DFT results

CdCu2O4Sn in C2, monoclinic by TASK -> largest spin moment on one atom 0.587 μB
K2H4CoS2O10 in P-1 by HSE12s -> largest spin moment on one atom 2.788 μB, median energy of the optical transitions 18.91 eV
IrMoO6Ru in P-3m1, trigonal by HSE06 -> largest spin moment on one atom 1.815 μB
CoTi in Pm-3m, cubic, under uniaxial strain of -2.4% in the [111] direction by LDA (VWN) (remark: doubtful) -> largest spin moment on one atom 0.000 μB
SeV in Cmcm, orthorhombic by HSE06 -> largest spin moment on one atom 2.514 μB
Ca2MnSe3 in Cmcm, orthorhombic, FM ordering by LDA -> largest spin moment on one atom 4.019 μB
OSU in P4/nmm, tetragonal by PBEsol+SOC -> largest spin moment on one atom 1.493 μB, largest orbital moment on one atom, in size 2.007 μB; vs measured: ordered moment 1.9 μB (for U, 4.2 K, neutron diffraction at liquid-helium temperature)
BaS3V in Pm-3m, cubic, at p = 4 GPa by mBEEF (remark: doubtful) -> largest spin moment on one atom 1.269 μB
Se2Te4VW2 in P3m1, trigonal by MS-PBEl -> largest spin moment on one atom 1.252 μB
Br2Cl4HOs in C2/m, monoclinic, (100) biaxial strain, ε = -1% by HSE06+D3 -> largest spin moment on one atom 2.087 μB, energy relative to the unstrained cell 0.521 meV/atom, mean in-plane stress, positive in tension -0.223 GPa
Mn2O6TiZn in R3, rhombohedral, (0001) biaxial strain, ε = +0.75% by r²SCAN -> largest spin moment on one atom 4.163 μB, energy relative to the unstrained cell 1.343 meV/atom, mean in-plane stress, positive in tension 2.824 GPa
YVO3 in Pm-3m by PBEsol (remark: doubtful) -> largest spin moment on one atom 0.371 μB; vs measured: YVO3 (Pnma): ordered moment 1.72 μB (for V, at 10 K, by neutron diffraction, on a single crystal)
F6MgMnRb2 in Fm-3m, cubic, FM ordering by MS2 -> largest spin moment on one atom 4.493 μB
F6MoPb in P312, trigonal, under uniaxial strain of +1.5% in the [0001] direction by sX-LDA -> largest spin moment on one atom 1.806 μB
KSmO2 in R-3m by HSE06 -> largest spin moment on one atom 5.003 μB
MgMn5Te6 in P3m1, trigonal by MN15 -> largest spin moment on one atom 4.551 μB